D88 pentatitanium trisilicide | optB88-vdW | volume per atom 15.5 Å³ per atom [lab value: volume 15.57 Å³/atom (diffraction)]
gamma-tungsten trioxide | optB88-vdW | volume per atom 13.2 Å³ per atom [lab value: volume 13.24 Å³/atom (diffraction)]
NaInTe2 (I4/mcm) | vdW-DF2 | volume per atom 35.3 Å³ per atom [lab value: volume 31.53 Å³/atom (diffraction)]
skutterudite CeRu4P12 | HSEsol | volume per atom 14.9 Å³ per atom
bytízite (Cu3SbSe3) | PBE+D3 (remark: it relaxed far from the starting structure) | volume per atom 19.3 Å³ per atom [lab value: volume 20.70 Å³/atom (diffraction)]
c-boron phosphide | r²SCAN+D3 | volume per atom 11.5 Å³ per atom [lab value: volume 11.77 Å³/atom (diffraction)]
FeSi-type RuGe | revTPSS | volume per atom 14.0 Å³ per atom
anatase titanium dioxide (I4_1/amd) | HSE | volume per atom 11.3 Å³ per atom [lab value: volume 11.36 Å³/atom (diffraction)]
Cr2SiO4 (chromium(II) orthosilicate) (Fddd) | BLYP | volume per atom 11.9 Å³ per atom [lab value: volume 10.89 Å³/atom (diffraction)]
Rb2Cu2TiS4 (P4_2/mcm) | optB88-vdW | volume per atom 23.0 Å³ per atom [lab value: volume 22.95 Å³/atom (153 K, diffraction)]
PbTaSe2 (P-6m2) | PBE0 | volume per atom 24.2 Å³ per atom [lab value: volume 23.96 Å³/atom (diffraction)]
alpha-dysprosium(III) sulfide | optB86b-vdW | volume per atom 21.1 Å³ per atom [lab value: volume 21.38 Å³/atom (diffraction)]
HgSb4S8 (C2/c) | rev-vdW-DF2 | volume per atom 24.0 Å³ per atom [lab value: volume 24.64 Å³/atom (diffraction)]
CrB-type nickel monoboride | BEEF-vdW | volume per atom 8.2 Å³ per atom [lab value: volume 8.02 Å³/atom (diffraction)]
Rb2CO3 (rubidium carbonate) (P2_1/c) | revPBE+D3 | volume per atom 18.7 Å³ per atom [lab value: volume 17.97 Å³/atom (diffraction)]
BaTi4O9 (barium tetratitanate) (Pmmn) | HSE | volume per atom 12.4 Å³ per atom